{"formula": "GeO4Si", "sg": "Cmmm, #65", "xc": "SCAN", "me* [m0]": 0.35}
{"formula": "S2SeZn3", "sg": "I-4m2, #119", "xc": "Stillinger-Weber (force field)", "lowest zone-center optical phonon frequency (negative if imaginary) [cm^-1]": 102.8}
{"formula": "Au3Al", "sg": "Pm-3m", "xc": "GGA-PBEsol", "ΔEf [eV per atom]": -0.22}
{"formula": "NiPd2PtSi4", "sg": "Pm, #6", "case": "biaxially strained by +0.75% in the (001) plane", "xc": "MACE-MPA-0 (machine-learned potential)", "strain energy [meV atom⁻¹]": 1.064, "average in-plane normal stress (+ tensile, − compressive) [GPa]": 1.586}
{"formula": "AsGa2N", "sg": "P3m1, #156", "case": "lattice fixed to that of Ga2NP", "xc": "GGA-PBE", "mean density of states in a window of roughly ±0.2 eV centred on EF [states/eV per atom]": 0.096}
{"formula": "CuO2Sn", "sg": "P4mm, #99", "xc": "LDA", "remark": "doubtful: it relaxed to a cell whose proportions differ from the given one's by over 8%", "lowest zone-center optical phonon frequency (negative if imaginary) [cm^-1]": 158.1}
{"formula": "AlInPSb", "sg": "R3m, #160", "xc": "SevenNet-l3i5 (machine-learned potential)", "lowest zone-center optical phonon frequency (negative if imaginary) [cm^-1]": 62.31}
{"formula": "Mo2S8VW", "sg": "Imm2, #44", "xc": "GFN1-xTB (tight binding)", "remark": "doubtful: it relaxed to a cell whose proportions differ from the given one's by over 8%", "lowest zone-center optical phonon frequency (negative if imaginary) [cm^-1]": 17.59}
{"formula": "Cu2InO4Rb", "sg": "Amm2, #38", "xc": "PBE+D3", "mean density of states in a window of roughly ±0.2 eV centred on EF [states/eV per atom]": 0.358}
{"formula": "Si2Ti", "sg": "Fm-3m, #225", "xc": "vdW-DF-cx", "remark": "without LO-TO splitting", "ω_max(Γ) [cm^-1]": 302}
{"formula": "Li2NPbSb", "sg": "P4/mmm, #123", "xc": "PET-OMAD-S (machine-learned potential)", "K0 [GPa]": 55}
{"formula": "Pb2SeTe", "sg": "R-3m", "case": "+2% biaxial strain in the (0001) plane", "xc": "LDA", "remark": "without LO-TO splitting", "ω_max(Γ) [cm^-1]": 123}
{"formula": "AsB", "sg": "P6_3/mmc, #194", "lab value": "AsB (F-43m): volume = 13.63 Å³/atom (diffraction)", "xc": "rev-vdW-DF2", "cell volume per atom [Å³/atom]": 18.2}
{"formula": "GaS", "case": "sheet, -1.6% uniaxial strain along a shortest lattice vector", "xc": "PW91", "strain energy [meV atom⁻¹]": 1.891, "uniaxial membrane stress (negative in compression) [N/m]": -1.240}
{"formula": "HgMnTe2", "sg": "R3m, #160", "xc": "GGA-PBEsol", "remark": "not the ground state; doubtful", "mean density of states in a window of roughly ±0.2 eV centred on EF [states/eV per atom]": 0.089, "spin polarization near the Fermi level [%]": -4.77}
{"formula": "F4MgSr", "sg": "Cmc2_1, #36", "case": "biaxially strained by +2% in the (001) plane", "xc": "PBE0@PBE", "computed direct band gap [eV]": 9.621}
{"formula": "simple cubic Bi", "lab value": "Bi (R-3m): bulk modulus = 34.2 GPa (at 4.2 K, from ultrasonic wave velocities, on a single crystal)", "xc": "SevenNet-0 (machine-learned potential)", "K0 [GPa]": 43}
{"formula": "AgAuCd2Bi2", "sg": "R3m", "xc": "PET-OMat-S (machine-learned potential)", "ΔEf [eV per atom]": 0.00}
{"formula": "phenacite-type Ge3N4", "case": "biaxially strained by -0.75% in the (0001) plane", "xc": "HSE06@PBE", "computed direct band gap [eV]": 3.764}
{"formula": "HfTiN2", "sg": "C2", "case": "-2.4% biaxial strain in the (001) plane", "xc": "r²SCAN", "mean density of states in a window of roughly ±0.4 eV centred on EF [states/eV per atom]": 0.365}
{"formula": "Bi3SbSeTe5", "sg": "Cm, #8", "xc": "GFN1-xTB (tight binding)", "cell volume per atom [Å³/atom]": 29.5}
{"formula": "RhZr", "sg": "Pm-3m, #221", "xc": "LDA", "mean density of states in a window of roughly ±0.2 eV centred on EF [states/eV per atom]": 0.927, "average vF [10⁵ m/s]": 5.619}
{"formula": "wurtzite ZnSe", "sg": "P63mc", "case": "+1.5% biaxial strain in the (0001) plane, other dimensions held", "lab value": "unstrained ZnSe (wurtzite, P63mc): band gap = 2.8 eV (300 K, direct)", "xc": "PBE+D3(BJ)", "computed direct band gap [eV]": 1.275}
{"formula": "Cd2Co3O5", "sg": "I-4m2", "xc": "PET-OMat-S (machine-learned potential)", "Hill-averaged shear modulus GH [GPa]": 27.18, "VRH Young's modulus [GPa]": 75.46, "C11 [GPa]": 168.5, "C12 [GPa]": 76.95, "C13 [GPa]": 99.50, "C33 [GPa]": 125.3}